Calculated properties

Measurements on undoped CuYOSe (P4/nmm) find an optical gap of 2.58 eV (polycrystal, bulk).
Task: estimate the DFT-PBEsol result for Li replacing Cu (Li_Cu) in tetragonal CuYOSe in P4/nmm (1 in 8).
Answer: calculated widest gap near the Fermi level 1.461 eV and calculated gap between filled and empty levels 1.461 eV

Q: What does DFT-HSE06 give for La2OSeF2 in R-3m?
A: The calculated widest gap near the Fermi level is 3.764 eV and the calculated gap between filled and empty levels is 3.764 eV.

In the lab, undoped PtS (tetragonal, B17, P42/mmc) shows an optical gap of 0.8 eV (polycrystal).
Task: estimate the r²SCAN+SOC result for Hf substituting for Pt (site 1 of 3) in PtS in P42/m (1 in 16).
Answer: calculated widest gap near the Fermi level 0.297 eV and calculated gap between filled and empty levels 0.000 eV

Q: What does SOGGA11 give for rhombohedral Al6Ge5 in R-3c?
A: The calculated widest gap near the Fermi level is 0.489 eV and the calculated gap between filled and empty levels is 0.489 eV.

Q: What does DFT-PBEsol give for NaNiAsO4 in R-3?
A: The calculated widest gap near the Fermi level is 1.071 eV and the calculated gap between filled and empty levels is 1.071 eV.

Measurements on MoO3 (Pnma) find a band gap of 2.9 eV (crystalline).
Task: estimate the DFT-HSE06 result for MoO3-II.
Answer: calculated widest gap near the Fermi level 3.286 eV and calculated gap between filled and empty levels 3.286 eV

Measurements on ZnTe (P63mc) find a band gap of 2.3 eV (nanostructure, micro-photoluminescence of single nanowires at room temperature).
Task: estimate the DFT-HSE06 result for Pt substituting for Zn in wurtzite ZnTe in P63mc (1 in 18) (remark: doubtful: a missing or small moment may come from starting with too little spin, or none).
Answer: calculated widest gap near the Fermi level 1.415 eV and calculated gap between filled and empty levels 0.000 eV

Q: What does CAM-B3LYP give for Ac2CoSnO6 in C2/m (remark: not the ground state)?
A: The calculated widest gap near the Fermi level is 6.965 eV, the calculated gap between filled and empty levels is 6.965 eV and the largest spin moment on one atom is 2.689 μB.